Calculated properties

We ran PET-MAD-S 1.6 (machine-learned potential) on Sr6Mg3Zn2Cu (Cmmm) and found that its E$_f$ is -0.06 eV/atom.
We ran HSE06 on ordered In$_{0.25}$Al$_{0.5}$Ga$_{0.25}$As$_{0.5}$Sb$_{0.5}$ (Pm, monoclinic) ((010) plane strained biaxially by +0.75%) and found that its calculated lowest direct bandgap is 0.677 eV, its E(ε) − E(0) is 1.203 meV/atom and its avg. in-plane stress (+ = tension) is 0.938 GPa.
We ran r2SCAN on BaCa3S4 (Cmmm) and found that its atomic volume is 25.6 Å³ per atom.
We ran rVV10 on TaHf$_2$S$_2$Se$_4$ (P3m1, trigonal) and found that its lowest zone-center optical phonon frequency (negative if imaginary) is 19.43 cm⁻¹.
We ran r2SCAN on lithium monoboride (LiB) (P6$_3$/mmc, hexagonal) (lattice parameters set to IrB values) (remark: doubtful; without LO-TO splitting) and found that its highest-frequency Γ mode without LO–TO splitting is 600 cm⁻¹.
We ran rigid-ion Morse (force field) on ZnO (F-43m) and found that its atomic volume is 11.7 Å³ per atom. Experimentally, ZnO (P63mc) has a volume of 11.90 Å³/atom (293 K, diffraction).
When MgHgSn2As3P (P1) (+2.25% biaxial strain in the (001) plane, other dimensions held) is calculated with PBEsol0+SOC, the calculated bandgap energy is 1.01 eV.
We ran rigid-ion Morse (force field) on MgZn$_2$O$_3$ (I4/mmm, tetragonal) ((001) plane strained biaxially by +0.75%) and found that its E(ε) − E(0) is 1.057 meV/atom and its avg. in-plane stress (+ = tension) is 2.406 GPa.
When Rb$_3$Sc$_3$Te$_4$Se$_2$ (C2/m, monoclinic) is calculated with PET-MAD-S 1.6 (machine-learned potential), the compression modulus is 34 GPa.
We ran LDA on K$_2$AuSb (Cmcm, orthorhombic) and found that its calculated bandgap energy is 0.86 eV.
We ran PBEsol on Nb$_9$Fe$_2$Ru (C2/m, monoclinic) (+2% (001) biaxial strain, out-of-plane dimension fixed) and found that its lowest zone-center optical phonon frequency (negative if imaginary) is 96.46 cm⁻¹.
When RbMg$_4$P$_2$Bi (P4/mmm, tetragonal) is calculated with r2SCAN, the E$_f$ is -0.62 eV/atom.